DFT results

Formula & Space group & Case & experimental value & Functional & Remark & Result \\
\hline
monoclinic ordered Sn₀.₅Ge₀.₂₅Si₀.₂₅ & Cm, no. 8 & +1.6% [100] uniaxial strain & - & PBE & - & density of states within about 0.4 eV of the Fermi energy 0.076 states/eV per atom; E_strained − E_unstrained 1.806 meV atom⁻¹; uniaxial tensile stress (negative in compression) 1.348 GPa \\
cubic TiNb & Pm3̄m, no. 221 & - & - & PW91 & - & density of states within about 0.4 eV of the Fermi energy 1.745 states/eV per atom \\
hexagonal manganese diboride & P6/mmm, no. 191 & - & ordered moment = 2.6 μB (powder, for Mn, neutron diffraction) & PBE & - & density of states within about 0.4 eV of the Fermi energy 0.255 states/eV per atom; maximum spin magnetic moment on a single atom 2.241 μB \\
W3MoSi8 & C2/m & +1.5% uniaxial strain along [010], other dimensions held & - & PBEsol & - & density of states within about 0.4 eV of the Fermi energy 0.127 states/eV per atom; E_strained − E_unstrained 3.927 meV atom⁻¹; uniaxial tensile stress (negative in compression) 6.317 GPa \\
trigonal In₃NAsSb & P3m1, no. 156 & pressurized to 0.5 GPa & - & r²SCAN & - & density of states within about 0.4 eV of the Fermi energy 0.123 states/eV per atom \\
Co & Fmmm & - & Co (P63/mmc): ordered moment = 1.71 μB (powder, for Co) & PBE & not the ground state & density of states within about 0.4 eV of the Fermi energy 2.034 states/eV per atom; maximum spin magnetic moment on a single atom 1.498 μB \\
monoclinic ordered Hf₀.₁₂₅Ti₀.₈₇₅Si & Cm, no. 8 & -1.6% [010] uniaxial strain & - & r²SCAN & - & density of states within about 0.4 eV of the Fermi energy 0.364 states/eV per atom; E_strained − E_unstrained 2.943 meV atom⁻¹; uniaxial tensile stress (negative in compression) -3.611 GPa \\
trigonal MoSiC₂ & P3m1, no. 156 & pressurized to 8 GPa & - & PBEsol & - & density of states within about 0.4 eV of the Fermi energy 0.384 states/eV per atom \\
cubic Hf₃NbO₈ & Pm3̄m, no. 221 & pressurized to 4.5 GPa & - & LDA (VWN) & doubtful: the average over energy may be far from the value at the Fermi level itself, and can even change the other way & density of states within about 0.4 eV of the Fermi energy 0.323 states/eV per atom \\
trigonal Mo₃ReS₅Se₃ & P3m1, no. 156 & +0.8% biaxial strain parallel to (0001) & - & PBE+D3(BJ) & doubtful & density of states within about 0.4 eV of the Fermi energy 0.244 states/eV per atom; spin polarization around the Fermi energy 18.76 % \\
pyrite-type osmium diselenide & - & -3.6% biaxial strain parallel to (001) & - & PBEsol & - & density of states within about 0.4 eV of the Fermi energy 0.079 states/eV per atom; average in-plane stress (tensile positive) -17.99 GPa \\
rhombohedral Ge₃BiGaTe₆ & R3m, no. 160 & (0001) biaxial strain, ε_∥ = +2.4%, ε_⊥ = 0 & - & vdW-DF-cx & doubtful: the average over energy may be far from the value at the Fermi level itself, and can even change the other way & density of states within about 0.4 eV of the Fermi energy 0.372 states/eV per atom \\
cubic copper peroxide & Fd3̄m, no. 227 & - & - & PBEsol & - & density of states within about 0.4 eV of the Fermi energy 0.794 states/eV per atom; maximum spin magnetic moment on a single atom 0.316 μB \\
rhombohedral MgMn₄O₈ & R3̄m, no. 166 & spin-restricted & - & PBEsol & doubtful & density of states within about 0.4 eV of the Fermi energy 1.231 states/eV per atom \\
cubic copper thiochromite & Fd3̄m, no. 227 & pressurized to 1.5 GPa & - & PBEsol & - & density of states within about 0.4 eV of the Fermi energy 0.430 states/eV per atom; spin polarization around the Fermi energy 79.76 %; maximum spin magnetic moment on a single atom 2.468 μB \\
monoclinic Cu₂P₂Se₇ & C2/m, no. 12 & - & - & PBEsol & - & density of states within about 0.4 eV of the Fermi energy 0.657 states/eV per atom \\
trigonal HfTaMoC₃ & P3̄m1, no. 164 & pressurized to 20 GPa & - & LDA & - & density of states within about 0.4 eV of the Fermi energy 0.333 states/eV per atom \\
GaAl5PAs5 & P3m1 & -2.25% biaxial strain in the (0001) plane & - & revPBE+D3 & - & density of states within about 0.4 eV of the Fermi energy 0.288 states/eV per atom \\
TaMo2N3 & P-6m2 & -1% uniaxial strain along [0001] & - & PBEsol & - & density of states within about 0.4 eV of the Fermi energy 0.398 states/eV per atom; E_strained − E_unstrained 2.166 meV atom⁻¹; uniaxial tensile stress (negative in compression) -7.219 GPa \\
orthorhombic Ta₂TiMoS₈ & Pmm2, no. 25 & +0.5% biaxial strain parallel to (010) & - & r2SCAN+D3(BJ) & - & density of states within about 0.4 eV of the Fermi energy 0.565 states/eV per atom; E_strained − E_unstrained 0.635 meV atom⁻¹; average in-plane stress (tensile positive) 1.258 GPa \\
trigonal HfMo₂N₃ & P3̄m1, no. 164 & - & - & PBE & - & density of states within about 0.4 eV of the Fermi energy 0.380 states/eV per atom; total energy with respect to the P6̄m2-ordered phase -14.85 meV atom⁻¹ \\
orthorhombic TlSbS₃ & Pnma, no. 62 & - & - & PBE & - & density of states within about 0.4 eV of the Fermi energy 0.338 states/eV per atom \\
trigonal ordered TiS₁.₅Te₀.₅ & P3m1, no. 156 & - & - & rev-vdW-DF2 & doubtful & density of states within about 0.4 eV of the Fermi energy 0.639 states/eV per atom \\
Pt2Ge & Pnma & - & - & r²SCAN & - & density of states within about 0.4 eV of the Fermi energy 0.227 states/eV per atom \\